Computed values

## VAu₄ [C2/m], under +2.4% shear between [010] and [100]
r2SCAN results
avg. NN distance rNN: 2.810 Å
d_min(Au–first shell): 2.809 Å
longest Au bond length in the first coordination shell: 3.021 Å

## TiTa₃B₄ [Pmm2], -2.4% uniaxial strain parallel to [001]
r2SCAN results
mean atomic volume: 10.9 Å³ per atom

## FeCo₂Ga [Fm-3m]
PBEsol+SOC results
magnetization M: 1.24 μB per atom
experiment: saturation moment per atom = 1.3 μB (low temperature compared to Tc, SQUID magnetometry)

## Ag2B [Immm], at 4 GPa
r2SCAN results
electronic DOS in a window of about ±0.4 eV centered on the Fermi energy: 0.397 states/eV per atom

## PbFCl-type bismuth(III) oxybromide
r2SCAN+D3(BJ) results
computed Eg: 2.55 eV
experiment: band gap = 2.7 eV

## Li₂CdGeS₃Se [Cm]
PBEsol results
incompressibility: 42 GPa

## Sc2PtCoGa4 [Amm2]
r2SCAN results
electronic DOS in a window of about ±0.2 eV centered on the Fermi energy: 0.571 states/eV per atom

## C₁₂H₁₂S₄ [P2₁/c]
r2SCAN+D3(BJ)-ATM results
mean atomic volume: 10.2 Å³ per atom
experiment: volume = 10.66 Å³/atom (296 K, diffraction)

## InRuGa [Cmcm]
optB88-vdW results
computed Eg: 0.00 eV

## ReSTe [F-43m]
PET-OMat-S (machine-learned potential) results
mean atomic volume: 21.8 Å³ per atom
experiment: volume = 21.19 Å³/atom (diffraction)

## Zn3InFeO6 [R3m]
PET-OMat-S (machine-learned potential) results
elastic stiffness constant C44: 46.84 GPa
Poisson's ratio (Voigt–Reuss–Hill average): 0.340
longitudinal wave velocity of the polycrystalline aggregate: 6.058 km/s
transverse sound velocity vt of the polycrystalline aggregate: 2.982 km/s
Debye temperature (elastic): 430.2 K

## TiAu₆Sn [C2/m]
optB88-vdW results
computed Eg: 0.00 eV